Q: What does PBE give for K2NiF4-type La2NiO4 (at 2 GPa)?
A: The mean atomic volume is 14 Å3/atom.
Experimentally, La2NiO4 (I4/mmm) at ambient pressure has a volume of 13.61 Å³/atom (diffraction).

Task: estimate the PET-OMAD-S+D3(BJ) (machine-learned potential) result for PbSi5C6 (space group P31m).
Answer: incompressibility 202 GPa

Q: What does GW (G0W0@PBE) give for cubic CaZrO3?
A: The calculated minimum direct band gap is 5.187 eV.

Q: What does PW91 give for rhombohedral CoNiGe2Si2 (space group #166)?
A: The calculated bandgap energy is 0.0 eV.

Task: estimate the PET-OMAD-S (machine-learned potential) result for trigonal TiSiC2 (space group #156) (uniaxially strained by +1.5% along [1-100]).
Answer: mean atomic volume 12 Å3/atom

Task: estimate the PBE result for tetragonal ZrCoAs (space group #129).
Answer: mean atomic volume 18 Å3/atom

Q: What does SCAN give for LiLaSb2O7 (space group I-4m2) (-4.5% biaxial strain in the (001) plane, other dimensions held) (remark: doubtful)?
A: The m_h* (harmonic average over directions) is 4.335 m_e.

Q: What does r2SCAN+rVV10 give for tetragonal ordered Sn0.5Si0.5O2 (space group #109) ((001) in-plane biaxial strain of -2.4%)?
A: The m_h* (harmonic average over directions) is 1.313 m_e.

Q: What does r2SCAN give for monoclinic GaLu3O6 (space group #8)?
A: The electron effective mass m* is 0.42 m_e.

Q: What does PBEsol give for cubic ordered Hf0.5Ti0.5Ir2 (space group #216)?
A: The formation energy is -0.5 eV per atom.

Q: What does PBEsol give for rhombohedral ordered ZnSn0.5Ge0.5O3 (space group #146) ((10-10) in-plane biaxial strain of +1.6%)?
A: The electron effective mass m* is 0.19 m_e.

Q: What does revPBE+D3 give for trigonal Na3AsP2H18 (space group #164) ((10-10) in-plane biaxial strain of +1.5%) (remark: doubtful: the gap is so narrow that the bands may be crossed or inverted)?
A: The calculated bandgap energy is 0.1 eV.

Q: What does PBE give for rhombohedral AlB3N4 (space group #160) (at 4.5 GPa) (remark: doubtful)?
A: The m_h* (harmonic average over directions) is 0.920 m_e.

Q: What does AM05 give for monoclinic ordered Mg0.75Zn0.25O (space group #8) (remark: doubtful: it includes the strain energy of another functional's geometry)?
A: The formation energy is -2.3 eV per atom.

Q: What does PBE give for trigonal LaLuO3 (space group #156) (sheared by +4.5% between the [0001] and [1-100] axes)?
A: The mean nearest-neighbour distance is 2.268 Å, the shortest bond length from O to its first coordination sphere is 2.141 Å and the longest O–X distance (X = first-shell neighbor) is 3.154 Å.

Task: estimate the PET-OMAD-S (machine-learned potential) result for tetragonal NbZrSi2O8 (space group #119) ((110) plane strained biaxially by +3%, remaining dimensions unchanged).
Answer: E(ε) − E(0) 29.37 meV per atom and average in-plane stress (tensile positive) 13.73 GPa